Simulation summary

Within EAM (force field), Fe2NiPt (Pmm2) is found to have a mean atomic volume of 11.7 Å³ per atom.

BiNa2NbO6 (R-3) was studied in PW91, where its electron band mass equals 0.52 mₑ.

LaNi3Sn2 (P6/mmm) was studied in PET-OMat-S (machine-learned potential), where its C44 equals 46.72 GPa, its ν_VRH equals 0.307, its polycrystalline longitudinal elastic wave velocity vl equals 4.445 km/s, its S-wave velocity of the polycrystalline material equals 2.347 km/s and its elastic Debye temperature θD equals 294.3 K.

Ba (Im-3m) was studied in PBEsol, where its C44 equals 11.27 GPa, its ν_VRH equals 0.218, its polycrystalline longitudinal elastic wave velocity vl equals 2.119 km/s, its S-wave velocity of the polycrystalline material equals 1.272 km/s and its elastic Debye temperature θD equals 108.2 K. As measured, it has a C44 of 9.5 GPa (single crystal), a Poisson's ratio of 0.28 (A2, 298 K), a longitudinal speed of sound of 2080 m/s (295 K), a transverse speed of sound of 1160 m/s (W type (bcc)) and a Debye temperature of 110 K (approximate value).

NbO6Pb2Ti (P4/mmm) was studied in PW91 (remark: doubtful: the k-mesh, or the interpolation on it, may be too coarse), where its DOS near EF (about ±0.2 eV) equals 0.237 states/eV per atom.

Within r2SCAN, a two-dimensional (2D) nanosheet of MgO3Sn2 (+4% uniaxial strain along a shortest lattice vector, other dimensions held) is found to have an electron affinity (EA) of 2.38 eV.

Within TPSS, GeSi2 (C2/m) (+3.6% uniaxial strain along [100], other dimensions held) is found to have a theoretical minimum direct energy gap of 0.959 eV.

Within PBEsol, Ti2Ru4RhAl3 (P4mm) (-0.75% biaxial strain in the (110) plane) is found to have a mean atomic volume of 13.5 Å³ per atom.

AlN3Sc2 (C2/m) was studied in PET-MAD-S 1.6 (machine-learned potential), where its mean atomic volume equals 10.3 Å³ per atom.

Within LDA, Cu2NiSn (F-43m) is found to have an E_form of -0.07 eV/atom. In the lab, Cu2NiSn (alloy, Fm-3m) shows a formation enthalpy of -56.39 kJ/mol (298 K, tin solution drop calorimetry).

Within LDA, MoP3TaW (P3m1) (+3% uniaxial strain along [0001]) (remark: doubtful: the k-mesh, or the interpolation on it, may be too coarse) is found to have a DOS near EF (about ±0.2 eV) of 0.432 states/eV per atom.

cubic BaF2 (Fm-3m) was studied in PBE, where its density equals 4.778 g/cc, its avg. NN distance rNN equals 2.705 angstrom, its a equals 6.246 angstrom and its ⟨dNN⟩ (Ba site, 8-fold coordination) equals 2.705 angstrom. In experiments on it, the density is 4.893 g/cm³ (cubic, 298 K) and a = 6.2 Å.

H4ScTi (R-3m) was studied in PBEsol, where its a equals 3.213 angstrom, its c equals 15.72 angstrom, its density equals 3.435 g/cc and its avg. NN distance rNN equals 1.921 angstrom.

InGaAl2N4 (P3m1) was studied in GW (G0W0 from PBE), where its theoretical energy band gap equals 1.99 eV.

H2KNaS2 (Pm) (-0.5% biaxial strain in the (001) plane) was studied in PBE (remark: doubtful), where its a equals 4.205 angstrom.

Within PBEsol, ordered Sn0.5Ge0.5O2 (Cmmm) (+1.2% uniaxial strain along [010]) is found to have a strain energy Es of 1.754 meV atom⁻¹ and a σ_uniaxial (tensile > 0) of 4.589 GPa.